Computed values

Within LDA, Ag2TiF6 (P-31m) is found to have an E_form of -2.6 eV atom⁻¹.

Y3NiLiCuAl3 (P-62c) ((0001)-plane biaxial strain: +2.4%) was studied in PBEsol, where its atomic volume equals 19 A^3/atom.

Within PBEsol, TiPt2Al5 (I4/mmm) (-1.2% uniaxial strain along [100]) is found to have a calculated E_gap of 0.0 eV.

Within PBEsol, Ca2AgAuAs2 (P-6m2) is found to have a density of states within about 0.4 eV of the Fermi energy of 0.143 states/eV per atom.

Co2NiCu2 (R-3m) was studied in PBEsol, where its density of states within about 0.2 eV of the Fermi energy equals 0.877 states/eV per atom, its spin polarization around the Fermi energy equals -63.07 % and its largest local magnetic moment (spin contribution) equals 1.597 μB.

Within r2SCAN, tetragonal perovskite KNbO3 ((110)-plane biaxial strain: +2%) is found to have a calculated E_gap of 1.9 eV.

Na2CN2 (C2/m) ((001)-plane biaxial strain: +1%) was studied in r2SCAN, where its atomic volume equals 13 A^3/atom.

B2 PdAl (Pm-3m) was studied in LDA, where its atomic volume equals 14 A^3/atom.

Within CHGNet 0.3.0 (machine-learned potential), Cu3Au-type VPt3 ((001)-plane biaxial strain: +2%) is found to have an atomic volume of 15 A^3/atom. When unstrained VPt3 (Pm-3m) is measured, the volume is 14.59 Å³/atom (diffraction).

TaCoP (Pnma) was studied in PBEsol+DMFT, where its largest screened d-shell local moment in the paramagnetic phase equals 0.145 μB, its largest instantaneous d-shell moment m_inst equals 1.365 μB and its quasi-particle mass in units of the bare band mass equals 1.204.

Within MACE-MPA-0 (machine-learned potential), CaHfS3 (R-3) is found to have a bulk modulus K of 60 GPa.

Ni3Sb4 (C2/m) (pressure: 2.5 GPa) was studied in r2SCAN, where its atomic volume equals 18 A^3/atom.

NaCl-type ErP ((110)-plane biaxial strain: +1.2%) was studied in r2SCAN (remark: not the ground state), where its atomic volume equals 23 A^3/atom.

Ag6AlSn3 (Cm) was studied in PET-OMAD-S (machine-learned potential), where its lowest zone-center optical phonon frequency (negative if imaginary) equals 43.59 cm⁻¹.

Within r2SCAN, Ba3In2O6 (I4/mmm) is found to have a CBM effective mass of 0.36 m₀.

ScV3CoO8 (Cc) was studied in PBE+U, where its atomic volume equals 11 A^3/atom.

Within r2SCAN, Li7Ag2 (P-31m) is found to have an E_form of -0.1 eV atom⁻¹.

Within rVV10, TiZrTaSe6 (P3m1) is found to have a lowest zone-center optical phonon frequency (negative if imaginary) of 21.35 cm⁻¹.

Within optB88-vdW, NbIrSi (Imma) (fixed NbNiSi cell) is found to have a density of states within about 0.2 eV of the Fermi energy of 0.583 states/eV per atom.

PtAg3 (P63/mmc) (initial space group Cmcm) was studied in WC, where its calculated E_gap equals 0.0 eV.

Within rVV10, C6H12N2O4 (P-1) is found to have an atomic volume of 8 A^3/atom. Measurements on it find a volume of 8.17 Å³/atom (120 K, diffraction).

Within r2SCAN, 21R-SiC (pressure: 2 GPa) is found to have a calculated direct gap E_g,dir of 3.387 eV. As measured, SiC (cubic, F-43m) at ambient pressure has a smallest direct gap of 6.0 eV (300 K).

Within PBEsol, Ru3Co3Pt2Ni2 (P4mm) is found to have an E_form of 0.1 eV atom⁻¹.

MnFe5GeGa (Amm2) (+1% uniaxial strain along [010]) was studied in MACE-MPA-0 (machine-learned potential), where its atomic volume equals 12 A^3/atom.

In2Al6As6BiSb (Cm) was studied in HSE06, where its calculated direct gap E_g,dir equals 0.769 eV.

Within r2SCAN, TiV3In2B2 (P3m1) is found to have a density of states within about 0.2 eV of the Fermi energy of 0.435 states/eV per atom.

Ca3Hg2As4 (C2/m) was studied in PET-OMat-S (machine-learned potential) (remark: without LO-TO splitting), where its highest optical phonon frequency at Γ equals 216 cm⁻¹.

Within HSE06, CdBeSSe (R3m) is found to have a calculated direct gap E_g,dir of 2.014 eV.

BaSrSTe (R3m) was studied in PET-MAD-S 1.6+D3(BJ) (machine-learned potential), where its bulk modulus K equals 41 GPa.

CsHgN3O6 (R3) (-1.5% biaxial strain in the (0001) plane) was studied in HSE06+BSE, where its E_B of the lowest-lying direct exciton equals 1.925 eV and its lowest optically allowed excitonic transition energy equals 2.917 eV.

Ti3MoCo4 (R-3m) was studied in r2SCAN, where its density of states within about 0.2 eV of the Fermi energy equals 0.536 states/eV per atom, its spin polarization around the Fermi energy equals 54.16 % and its largest local magnetic moment (spin contribution) equals 1.580 μB.

PbAl2ZrO6 (R32) was studied in r²SCAN+rVV10, where its CBM effective mass equals 1.30 m₀.